Calculations on Zr2HfS2Te3Se in P1 (Cm site ordering, fraction of unlike pairs = 31%) with rVV10 yield a density of states within about 0.4 eV of the Fermi level of 0.234 states/eV per atom and an energy relative to the Cm order with 44% unlike pairs of 2.753 meV/atom.
With DSH, we obtain for Hg2KF5 in Immm a computed smallest direct gap of 5.934 eV.
With r2SCAN, we obtain for SnMnInTlI6 in R3 a net magnetic moment of 0.50 μB/atom.
With SOGGA, we obtain for kesterite CdCu2GeSe4 in I-4 (remark: doubtful: it includes the strain energy of another functional's geometry) a formation energy of -0.26 eV/atom.
Calculations on TaV2N3 in R32 with TM yield a volume of 9.4 Å³/atom.
Calculations on WNbSe2Te2 in P3m1 (ε_biax = +1% in the (0001) plane, all other strains zero) with r²SCAN+rVV10 (remark: doubtful: the average over energy may be far from the value at the Fermi level itself, and can even change the other way) yield a density of states within about 0.4 eV of the Fermi level of 0.432 states/eV per atom.
With r2SCAN, we obtain for La2AuZnSi2 in P-6m2 a lattice constant a of 4.277 Å, a lattice constant c of 8.763 Å, a density of 7.134 g/cm³ and a mean distance to the nearest neighbour of 2.738 Å.
Calculations on FeC4O4 in Ibam (uniaxial strain ε = -2% along [100]) with r²SCAN+rVV10 yield a longest distance from O to its first shell of neighbours of 1.152 Å and a mean transverse strain of 0.303 %.
With HSE06, we obtain for Bi2InO4F in C2/m (+0.8% biaxial strain in the (001) plane) a computed band gap of 3.37 eV.
With PBEsol, we obtain for AgInSe2 in R-3m (+2% uniaxial strain along [11-20]) a volume of 21.7 Å³/atom. In experiments on unstrained AgInSe2 (I-42d), the volume is 27.00 Å³/atom (diffraction).
Calculations on La2CrRu3P4 in P-4m2 with PBEsol yield a net magnetic moment of 0.24 μB/atom.
Calculations on V3CrP4 in Pm (ε_biax = +1% in the (001) plane) with PET-MAD-S 1.6 (machine-learned potential) yield an energy relative to the unstrained cell of 2.250 meV/atom and a mean in-plane stress, positive in tension of 2.738 GPa.